DFT results

At the DFT-HSE06 level, PdPbI6 [No. 166] shows a calculated band gap of 0.0 eV.

At the DFT-PBEsol level, ordered Zr0.25Ti0.75O2 [No. 6] shows a volume of 12 Å³ per atom.

At the rev-vdW-DF2 level, HfNbPtS6 [No. 156] shows a reflectance at 589 nm of 43.25 %, a refractive index at 589 nm of 3.966, an extinction coefficient at 589 nm of 1.814, a refractive index at 193 nm of 2.050 and an extinction coefficient at 193 nm of 1.696.

According to DFT-PBEsol, BaIn [P-1] has a volume of 36 Å³ per atom.

According to MACE-MPA-0 (machine-learned potential), Mn2Pd5Cu [I4/mmm] (remark: without LO-TO splitting) has a top optical phonon of 224 cm⁻¹.

At the HSE06+D3 level, CdClI [No. 11] (uniaxial ε_[001] = +3.6%, ε⊥ = 0) shows a mean electron mass of 0.33 electron masses.

At the DFT-PBEsol level, ordered BaAl1.5In0.5O4 [No. 143] shows a volume of 16 Å³ per atom.

At the SevenNet-l3i5 (machine-learned potential) level, ordered Sn2PbS1.5Te1.5 [No. 10] (remark: without LO-TO splitting) shows a top optical phonon of 220 cm⁻¹.

At the DFT-HSE06 level, Ti5Ru4Al [No. 123] shows a lowest optical phonon at the zone centre (negative if imaginary) of 78.02 cm⁻¹.

At the GW (G₀W₀@PBEsol) level, Pb3ZnSe3Te [Pm] shows a calculated band gap of 1.4 eV.

According to MVS, Fe3B [No. 121] (-3.6% equibiaxial strain in (100), other strain components zero) has a density of states within about 0.4 eV of the Fermi level of 0.523 states/eV per atom, a spin polarisation near the Fermi level of -30.95 % and a largest spin moment on one atom of 2.400 μB.

According to DFT-PBEsol, RbK2Cu3P2 [No. 166] (uniaxial ε_[11-20] = +2.25%, ε⊥ = 0) (remark: doubtful) has a mean electron mass of 0.40 electron masses.

According to PBEsol+D3(BJ), Cu2ZnGeS2Te2 [No. 5] (under biaxial strain of -1.2% in the (001) plane) has a volume of 21 Å³ per atom.

At the HSE06+D3(BJ) level, C5H5NTe3 [P-1] (at 3 GPa) shows a calculated band gap of 0.6 eV.

At the DFT-PBEsol level, Pd6CoAl2 [No. 69] (under biaxial strain of -1% in the (001) plane) shows a density of states within about 0.2 eV of the Fermi level of 0.840 states/eV per atom, a spin polarisation near the Fermi level of -58.75 %, a largest spin moment on one atom of 1.723 μB, an energy relative to the unstrained cell of 1.838 meV/atom and a mean in-plane stress, positive in tension of -2.223 GPa.

At the HSE06@PBE level, a sheet of Zr3TeSeS4 shows an ionization potential of 6.3 eV.

At the DFT-r2SCAN level, MgPd4Pt4 [No. 139] (at the lattice parameters of MgPd4Au4) shows a mean distance to the nearest neighbour of 2.783 Å and a mean distance from the Pt site to its 12 nearest neighbours of 2.833 Å.

When P0.5As0.5 (alloy, Cmce) is measured, the band gap is 0.26 eV (absorption edge from polarised infrared reflection). At the DFT-HSE06 level, AsP [No. 12] shows a calculated band gap of 0.0 eV.

According to DFT-PBEsol, BaLiSi [No. 194] (at the lattice parameters of BaZnSi) has a calculated band gap of 0.0 eV.

According to CHGNet 0.3.0 (machine-learned potential), SrCaFePbO6 [No. 216] (remark: without LO-TO splitting) has a top optical phonon of 659 cm⁻¹.

At the DFT-r2SCAN level, Pb3SnSe4 [I4/mmm] (remark: doubtful: the gap is so narrow that the bands may be crossed or inverted) shows a calculated band gap of 0.1 eV.

At the DFT-r2SCAN level, Pd5GeP [No. 123] (at the lattice parameters of Pd5SnP) shows a bulk modulus of 135 GPa.

At the AM05 level, Nb2SiC [No. 194] shows a density of states within about 0.2 eV of the Fermi level of 0.354 states/eV per atom.

According to TM, Sc4TiCd5 [No. 123] has a calculated band gap of 0.0 eV.